Computed values

crystal & space group & case & method & remark & result & experimental value \\
\hline
PdCuIr$_4$ intermetallic & P4/mmm, no. 123 & - & DFT-PBE & - & volume 17.0 Å³/atom & - \\
CsAu intermetallic & Pm$\bar{3}$m, no. 221 & - & DFT (LDA) & - & volume 33.4 Å³/atom & volume 38.71 Å³/atom (diffraction) \\
PdCoO$_2$ delafossite & - & ε_[11$\bar{2}$0] = -1.2%, uniaxial & PET-OMAD-S (machine-learned potential) & - & energy relative to the unstrained cell 1.181 meV/atom; uniaxial stress, positive in tension -3.132 GPa & - \\
WSSe & - & nanosheet & rSCAN & - & computed smallest direct gap 1.951 eV & - \\
ScAlN2 & P3m1 & -2.4% uniaxial strain along [11-20] & DFT-PBEsol & - & lattice constant a 3.317 Å; lattice constant c 5.188 Å; density 3.406 g/cm³; mean distance to the nearest neighbour 1.934 Å; shortest distance from N to its first shell of neighbours 1.882 Å; longest distance from N to its first shell of neighbours 2.145 Å & - \\
triclinic RuLaBa$_2$O$_6$ & No. 2 & - & DFT-PBEsol & - & formation energy -2.46 eV/atom & - \\
La$_5$Pb$_3$ intermetallic & P6$_3$/mcm, no. 193 & (0001) in-plane biaxial strain of +1.2% & DFT-r2SCAN & - & strain normal to the (0001) plane -1.061 % & - \\
ordered Sn$_{0.25}$Si$_{0.75}$ & Pmma, no. 51 & ε_[010] = +4.5%, uniaxial & GFN1-xTB (tight binding) & - & volume 24.7 Å³/atom & - \\
hafnium niobium nitride Hf$_3$NbN$_4$ & Cmmm, no. 65 & - & revPBE & - & density of states within about 0.2 eV of the Fermi level 0.361 states/eV per atom & - \\
3C-SiC & - & (001) in-plane biaxial strain of +1.5% & DFT-PBEsol & - & computed band gap 0.99 eV & unstrained SiC (3C, F-43m): band gap 2.36 eV (300 K) \\
Mg$_3$CoSi$_2$O$_8$ & Pmc2$_1$, no. 26 & - & DFT-PBEsol & - & lattice constant a 5.989 Å; lattice constant b 4.761 Å; lattice constant c 10.14 Å; density 3.631 g/cm³; mean distance to the nearest neighbour 1.762 Å & - \\
ordered MgS$_{0.5}$Se$_{0.5}$ & P$\bar{4}$m2, no. 115 & - & DFT-PBEsol & - & elastic constant C33 63.09 GPa; elastic constant C44 24.39 GPa; Poisson's ratio (Hill average) 0.358; longitudinal speed of sound in a polycrystal 5.263 km/s; transverse speed of sound in a polycrystal 2.477 km/s; elastic Debye temperature 284.4 K & - \\
Mo$_3$S$_5$Te & - & nanosheet, +0.5% in-plane biaxial strain & HSE06@PBE & doubtful & electron affinity 3.25 eV & - \\
chalcopyrite ZnGeAs$_2$ & I$\bar{4}$2d, no. 122 & - & PET-MAD-S 1.6 (machine-learned potential) & - & volume 22.6 Å³/atom & volume 22.40 Å³/atom (diffraction) \\
cesium hafnium tin iodide Cs$_4$HfSnI$_{12}$ & R$\bar{3}$m, no. 166 & - & DFT-PBE & - & mean electron effective mass 0.44 m_e & - \\
MnFePtCo intermetallic & Pmmm, no. 47 & - & DFT-PBEsol & - & longest distance from Mn to its first shell of neighbours 2.585 Å & - \\